formula	space group	case	theory	remark	average volume per atom [Å³/atom]	experiment
FeCoB2	I-4m2, #119	+1% uniaxial strain along [100]	PBEsol	-	7.7	-
SbSe2	C2/c, #15	-	LDA	doubtful: it relaxed to a cell whose proportions differ from the given one's by over 8%	26.0	-
VFeNi6	Cmmm, #65	-	SevenNet-0 (machine-learned potential)	-	11.1	-
Mo	Im-3m	-	r2SCAN	-	15.7	volume 15.59 Å³/atom (diffraction)
A15 Nb3Os	Pm-3n	-	PBE	-	17.1	volume 16.79 Å³/atom (diffraction)
TiAl2	Cmmm, #65	-	EAM (force field)	-	17.1	volume 16.09 Å³/atom (diffraction)
PbGe3Se2Te2	C2/m, #12	-	PBEsol	-	25.4	-
CdS	P63mc, #186	-	PBE	-	25.9	CdS (F-43m): volume 24.81 Å³/atom (diffraction)
K2LiFeH6	P4/mmm, #123	-	PBE	-	11.9	-
Sr2RuSnO6	P4/mmm	-	r2SCAN	-	12.9	-
Ga3PAsSb	P3m1, #156	-	PET-OMAD-S (machine-learned potential)	-	23.6	-
Bi2Te3	R-3m	+0.75% biaxial strain in the (0001) plane	PBE+D3(BJ)	-	33.7	unstrained Bi2Te3 (R-3m): volume 33.95 Å³/atom (diffraction)
FeB	Cmcm	-	PBEsol	-	7.8	FeB (Pnma): volume 8.23 Å³/atom (300 K, diffraction)
WAg	Cmmm, #65	-	rVV10	-	17.2	-
ScLuAl2O6	P-3m1, #164	-	PBE	-	11.1	-
Ge3Si	P3m1, #156	-	PET-MAD-S 1.6 (machine-learned potential)	-	22.1	-
W2MoReS8	P-6m2, #187	-	GFN1-xTB (tight binding)	doubtful: it relaxed to a cell whose proportions differ from the given one's by over 8%	17.3	-
NiAsTe	Immm	-	vdW-DF-C09	-	18.8	-
FeCoO2	P4/mmm, #123	-	PBEsol	not the ground state	9.4	-
CdSCl	P21/m, #11	-	r²SCAN+D4	-	22.2	-
AlB5N6	Amm2, #38	at 4 GPa	rev-vdW-DF2	-	9.1	-
NaPO3	R3m	-	rev-vdW-DF2	-	14.5	NaPO3 (P21/c): volume 13.00 Å³/atom (diffraction)
NbMoS2Se2	P3m1, #156	+0.8% biaxial strain in the (0001) plane	GFN1-xTB (tight binding)	-	18.2	-
AuScF4	Cmmm, #65	-	PBE+D3(BJ)	-	16.7	-